Compound  Symmetry  System  Method  Remark  Result  lab value
Sc2AlInN4  Pmmm  -  GGA-PBEsol  -  density 5.483 g/cm³; mean distance to the nearest neighbour 2.154 Å  -
ordered Hf0.4Ti0.6N  R-3m  uniaxial strain ∥ [0001]: +2.4%, transverse dimensions constant  GGA-PBEsol  -  computed band gap 0.0 eV  -
MgFe2O4  I41/amd  -2.4% uniaxial strain along [100], other dimensions held  PET-OMat-S (machine-learned potential)  doubtful  energy relative to the unstrained cell 5.387 meV/atom; uniaxial stress, positive in tension -6.551 GPa  -
W3MoO12  P4/mmm  -  WC  doubtful: it includes the strain energy of another functional's geometry  formation energy -2.1 eV per atom  -
GeSi3O8  Immm  -  HSE06@PBE  -  computed band gap 5.9 eV  -
Hf2FeLiO6  R3  -  GGA-PBE  -  volume 12 Å³ per atom  -
Ti2WHfO8  P-4m2  (110)-plane biaxial strain: +3%  GGA-PBEsol  doubtful  density of states within about 0.4 eV of the Fermi level 0.449 states/eV per atom; spin polarisation near the Fermi level 49.56 %  -
SnHf2Pb3O9  Cm  -  revPBE  doubtful  hole mass (harmonic mean over directions) 0.926 m_e  -
ZrTi5N6  C2/m  -1.2% uniaxial strain along [100]  GGA-PBE  -  computed band gap 0.0 eV  -
RuPbO3  Pm-3m  -  HSEsol  -  magnetic moment 0.4 μB per atom  -
rutile-type silicon(IV) oxide  -  -  PBE+D3  -  volume 8 Å³ per atom  volume 7.77 Å³/atom (diffraction)
SnIn2NiO6  P-6m2  (0001)-plane biaxial strain: +2.4%  GGA-PBEsol  -  lattice constant a 3.588 Å; lattice constant c 11.35 Å; density 6.601 g/cm³; mean distance to the nearest neighbour 2.008 Å; shortest distance from In to its first shell of neighbours 2.175 Å; longest distance from In to its first shell of neighbours 2.495 Å  -
NbS2Cl2  C2/m  uniaxial [001] strain of -3.6%  MACE-MPA-0+D3(BJ) (machine-learned potential)  -  volume 21 Å³ per atom  unstrained NbS2Cl2 (C2/m): volume 21.75 Å³/atom (diffraction)
scheelite-type hafnium germanate  -  -  r²SCAN  -  lattice constant a 4.847 Å; lattice constant c 10.48 Å; density 8.503 g/cm³; mean distance to the nearest neighbour 1.833 Å; shortest distance from Hf to its first shell of neighbours 2.119 Å; longest distance from Hf to its first shell of neighbours 2.249 Å  a = 4.849 Å (scheelite, X-ray diffraction)
Mo2WTaSe8  P-6m2  (11-20)-plane biaxial strain: -0.5%  PBE+D3(BJ)  -  density of states within about 0.4 eV of the Fermi level 0.203 states/eV per atom; energy relative to the unstrained cell 0.475 meV/atom; mean in-plane stress, positive in tension -0.646 GPa  -
NbLaSr2O6  P4/mmm  -  GGA-PBEsol  -  formation energy -2.8 eV per atom  -
ordered Zr5Al0.5Ga0.5Sb3  P-31m  -  PET-MAD-S 1.6 (machine-learned potential)  -  formation energy -0.8 eV per atom  -
ZrCl4 (zirconium chloride)  P2/c  -  HSE06@PBE  -  computed band gap 5.2 eV  -
Sc2BiN3  Immm  -  PET-MAD-S 1.6+D3(BJ) (machine-learned potential)  -  formation energy -1.2 eV per atom  -
Al2LaNaGe2  Pmm2  -  GGA-PBEsol  -  formation energy -0.3 eV per atom  -
Ga4Hg11P4Cl16  C2/m  -  LDA  -  volume 27 Å³ per atom  volume 29.07 Å³/atom (293 K, diffraction)
MnZn3  Pm-3m  -  PET-OMat-S (machine-learned potential)  not the ground state; without LO-TO splitting  highest zone-center phonon 253 cm⁻¹  -
CoFeMg8O10  Cm  -  r²SCAN  -  largest spin moment on one atom 3.590 μB  -
MnCd3S4  Pmm2  -  GGA-PBEsol  -  magnetic moment 0.0 μB per atom  -
Cu2InGaO4  P-3m1  -  HSE  -  computed smallest direct gap 3.078 eV  -
CrNbZrN3  Imm2  -  GGA-PBEsol  -  density 7.441 g/cm³; mean distance to the nearest neighbour 2.119 Å; lattice constant a 3.075 Å; lattice constant b 4.397 Å; lattice constant c 9.182 Å; mean distance from the Zr site to its 6 nearest neighbours 2.216 Å  -
AlMgNi6C2  P4/mmm  -  MACE-MPA-0 (machine-learned potential)  -  formation energy -0.2 eV per atom  -
fergusonite LaNbO4  C2/c  +3% biaxial strain in the (001) plane, other dimensions held  optB88-vdW  -  energy relative to the unstrained cell 15.50 meV/atom; mean in-plane stress, positive in tension 5.423 GPa  -
Y2GaN3  P3m1  -  SevenNet-l3i5 (machine-learned potential)  -  lowest optical phonon at the zone centre (negative if imaginary) 47.81 cm⁻¹  -
HfTiVN3  P3m1  -  optB86b-vdW  doubtful: it includes the strain energy of another functional's geometry  formation energy -1.7 eV per atom  -
B7N6P  I-4m2  +2.25% (001) biaxial strain, out-of-plane dimension fixed  GFN1-xTB (tight binding)  -  computed band gap 2.6 eV  -
LiSbZr2O6  C2/m  -  r²SCAN  -  electron effective mass 0.80 electron masses  -